Computed values

| Formula | Symmetry | Case | expt. | Theory | Volume [Å³ per atom] |
|---|---|---|---|---|---|
| monoclinic ZrO2 | P21/c | -1% biaxial strain in the (001) plane | unstrained ZrO2 (P21/c): volume = 11.70 Å³/atom (diffraction) | DFT (PBEsol) | 11.5 |
| cubic ordered Mg<sub>0.75</sub>Cd<sub>0.25</sub>F<sub>2</sub> | #221 | - | - | PBE+D3 | 11.3 |
| Fe2ZrSi2 | I4/mmm | - | - | DFT (PBEsol) | 13.5 |
| zinc-blende gallium antimonide | - | -1.5% equibiaxial strain in (111) | - | DFT (PBE) | 29.3 |
| tetragonal ordered Cd<sub>1.5</sub>Mg<sub>0.5</sub>CuO<sub>3</sub> | #99 | - | - | rVV10 | 14.1 |
| NbO2 | I41/amd | -1.5% biaxial strain in the (001) plane | unstrained NbO2 (I41/a): volume = 11.68 Å³/atom (diffraction) | DFT (PBEsol) | 11.3 |
| VNbAl6 | C2/m | at 8 GPa | - | SevenNet-l3i5 (machine-learned potential) | 14.4 |
| monoclinic BiSb<sub>6</sub> | #12 | - | - | MACE-MPA-0 (machine-learned potential) | 31.1 |
| hexagonal ordered Mg<sub>0.5</sub>Zn<sub>0.5</sub>O | #187 | -1.5% equibiaxial strain in (10-10) | - | r2SCAN meta-GGA | 11.0 |
| BiCoS3 | P4mm | - | - | DFT (PBEsol) | 19.4 |
| Ru2GeSi | P21 | at 4.5 GPa | - | DFT-LDA | 13.0 |
| Ta3NbSe16I2 | F222 | - | - | DFT (PBEsol) | 25.8 |